Calculated properties

Task: estimate the PBEsol result for cubic Cs2NaInCl6 in Fm-3m ((001) in-plane biaxial strain of +1.6%, no out-of-plane cell relaxation).
Answer: mean electronic dielectric constant ε∞ 2.918, directionally averaged long-wavelength refractive index 1.708 and birefringence (ne − no) -0.002

Task: estimate the PBE result for trigonal Al6P2NAs3 in P31m (remark: doubtful).
Answer: mean electronic dielectric constant ε∞ 8.937 and directionally averaged long-wavelength refractive index 2.989

Q: What does PBEsol give for hexagonal BSb in P63mc (remark: doubtful)?
A: The mean electronic dielectric constant ε∞ is 11.06 and the directionally averaged long-wavelength refractive index is 3.326.

Task: estimate the PBEsol result for cubic HfNiSi in F-43m (remark: doubtful).
Answer: mean electronic dielectric constant ε∞ 19.63 and directionally averaged long-wavelength refractive index 4.430

Q: What does r²SCAN+D3(BJ) give for cubic AlP (at 3 GPa)?
A: The mean electronic dielectric constant ε∞ is 7.328, the directionally averaged long-wavelength refractive index is 2.707 and the birefringence (ne − no) is 0.000.
In experiments on AlP (F-43m) at ambient pressure, the refractive index is 3.03 (near the band-gap wavelength). In experiments on AlP (sphalerite, F-43m) at ambient pressure, the electronic permittivity is 7.5 (derived from refractive index measurements).

Task: estimate the PBEsol result for h-ScN (under uniaxial strain of -2% in the [0001] direction) (remark: doubtful).
Answer: mean electronic dielectric constant ε∞ 8.339 and directionally averaged long-wavelength refractive index 2.888
When ScN (Fm-3m) is measured, the electronic permittivity is 8.3 (film, spectroscopic ellipsometry). When unstrained ScN (Fm-3m) is measured, the refractive index is 2.46.

Q: What does PBEsol give for enargite-type Cu3PS4 (+6.75% [100]/[001] shear strain) (remark: doubtful)?
A: The mean electronic dielectric constant ε∞ is 10.36 and the directionally averaged long-wavelength refractive index is 3.219.

Task: estimate the PBE result for CSi9 in I-4 (remark: doubtful).
Answer: mean electronic dielectric constant ε∞ 13.56 and directionally averaged long-wavelength refractive index 3.683

Q: What does PBEsol give for trigonal CaZn2P2 in P-3m1 (under uniaxial strain of -1% in the [0001] direction) (remark: doubtful)?
A: The mean electronic dielectric constant ε∞ is 11.41 and the directionally averaged long-wavelength refractive index is 3.378.

Task: estimate the PBE result for monoclinic PbZn3SeSTe2 in Cm (remark: doubtful).
Answer: mean electronic dielectric constant ε∞ 9.295 and directionally averaged long-wavelength refractive index 3.049

Task: estimate the PBEsol result for MgIn2Te4 in I-4 (remark: doubtful).
Answer: mean electronic dielectric constant ε∞ 9.266 and directionally averaged long-wavelength refractive index 3.044

Q: What does PBEsol give for tetragonal ordered AlAs0.25Sb0.75 in I-42m (-1.2% (001) biaxial strain) (remark: doubtful)?
A: The mean electronic dielectric constant ε∞ is 11.46 and the directionally averaged long-wavelength refractive index is 3.385.

Task: estimate the PBE+D3 result for rutile MgF2 in P42/mnm (-1.6% biaxial strain in the (001) plane).
Answer: mean electronic dielectric constant ε∞ 2.012
In the lab, unstrained MgF2 (rutile, P42/mnm) shows an electronic permittivity of 1.91.

Q: What does PBE give for tetragonal ordered Cd0.5Zn0.5Te in P-4m2 (remark: doubtful)?
A: The mean electronic dielectric constant ε∞ is 9.613 and the directionally averaged long-wavelength refractive index is 3.100.

Task: estimate the PBE result for CuAu-ordered Al0.5Ga0.5As in P-4m2 (+1.5% (110) biaxial strain) (remark: doubtful).
Answer: mean electronic dielectric constant ε∞ 12.70

Task: estimate the PBE result for trigonal K2PdC2 in P-3m1.
Answer: mean electronic dielectric constant ε∞ 5.512 and directionally averaged long-wavelength refractive index 2.348